DFT results

When intermetallic Ce$_2$Ru$_2$Zn in Immm is calculated with r2SCAN, the formation energy is -0.38 eV per atom.
We ran r2SCAN on Ti2Rh2AsP in P-4m2 and found that its formation energy is -1.06 eV per atom.
We ran RPA@r2SCAN on CaGeHIn in P3m1 and found that its formation energy is -0.31 eV per atom.
When intermetallic Y$_2$Ni$_2$Sn in Immm is calculated with PBEsol, the formation energy is -0.62 eV per atom.
We ran r2SCAN on the magnesium hafnium carbide MgHf$_2$C in R$\bar{3}$m and found that its formation energy is -0.58 eV per atom.
We ran HSE06 on InSb$_2$Te in P$\bar{1}$ (remark: doubtful: it includes the strain energy of another functional's geometry) and found that its formation energy is -0.12 eV per atom.
We ran rVV10 on SSe$_2$ in C2 (remark: doubtful: it relaxed to a cell whose proportions differ from the given one's by over 8%) and found that its formation energy is -0.02 eV per atom.
We ran PBEsol on the titanium tungsten carbide Ti$_2$W$_2$C$_3$ in Imm2 and found that its formation energy is -0.51 eV per atom.
We ran r2SCAN on intermetallic TiAu$_2$ in P4/nmm and found that its formation energy is -0.33 eV per atom.
When the rhodium copper silicide Rh$_2$CuSi in Fm$\bar{3}$m is calculated with RPA@r2SCAN, the formation energy is -0.54 eV per atom.
When the hafnium chromium nitride Hf$_2$CrN in P6$_3$/mmc is calculated with PBEsol (remark: not the ground state), the formation energy is -0.68 eV per atom.
When Al$_4$As$_3$Bi in P$\bar{4}$3m is calculated with GAM, the formation energy is 0.34 eV per atom.
We ran SCAN+rVV10 on YRuZnSi2 in I-4m2 (remark: doubtful: it includes the strain energy of another functional's geometry) and found that its formation energy is -0.66 eV per atom.
We ran MACE-MPA-0 (machine-learned potential) on IrRhPt4Al4 in C2/m and found that its formation energy is -0.81 eV per atom.
When the indium aluminum phosphide InAl$_2$P$_3$ in Cc is calculated with PET-OMAD-S (machine-learned potential), the formation energy is -0.44 eV per atom.
When the indium gallium nitride InGa$_4$N$_5$ in I$\bar{4}$m2 is calculated with r2SCAN+SOC, the formation energy is -0.50 eV per atom.
When GaAlAs2 in Pmm2 is calculated with LDA, the formation energy is -0.39 eV per atom.
When C$_2$LiS$_2$ in C2/m is calculated with MS0, the formation energy is -0.16 eV per atom.
We ran PBEsol+SOC on the indium gallium aluminum nitride In$_2$GaAlN$_4$ in Pm (remark: doubtful: it includes the strain energy of another functional's geometry) and found that its formation energy is -0.45 eV per atom.
When ordered Al0.5In0.5OCl in Pmm2, No. 25 is calculated with LDA, the formation energy is -2.15 eV per atom.
We ran PET-OMAD-S (machine-learned potential) on BaGa$_2$S$_2$Se$_2$ in Cccm and found that its formation energy is -1.14 eV per atom.
When intermetallic La$_2$Sc$_4$In$_3$Ga$_3$ in I4/mmm is calculated with LDA (remark: doubtful: it includes the strain energy of another functional's geometry), the formation energy is -0.55 eV per atom.
We ran rVV10 on MoS$_2$Se$_2$V in P$\bar{6}$m2 and found that its formation energy is -0.78 eV per atom.
We ran WC on the lanthanum gallium oxide La$_3$GaO in Pm$\bar{3}$m and found that its formation energy is -1.43 eV per atom.
We ran r2SCAN+rVV10 on intermetallic WRuNi$_2$ in I4/mmm and found that its formation energy is 0.01 eV per atom.
We ran r2SCAN+rVV10 on PbSSe$_4$Zn$_4$ in R3m and found that its formation energy is -0.73 eV per atom.
When BiLi2RbBr6 in R-3 is calculated with PBEsol, the formation energy is -1.42 eV per atom.
We ran r2SCAN on intermetallic RuPdAl$_2$ in Fm$\bar{3}$m and found that its formation energy is -0.85 eV per atom.
When intermetallic AlLaAg$_2$ in R$\bar{3}$m is calculated with PET-OMAD-S (machine-learned potential), the formation energy is -0.27 eV per atom.
When the zinc cadmium nitride ZnCdN$_{12}$ in P1 is calculated with HSE06, the formation energy is 0.52 eV per atom.
We ran HSE06 on intermetallic Pt$_2$Al$_3$ in I4/mmm and found that its formation energy is -0.97 eV per atom. Measurements on Pt2Al3 (P-3m1) find a formation enthalpy of -475 kJ/mol (quoted from the de Boer and Pretorius compilations).
When ZrNbV2Ge2 in P4mm is calculated with r2SCAN+SOC, the formation energy is -0.64 eV per atom.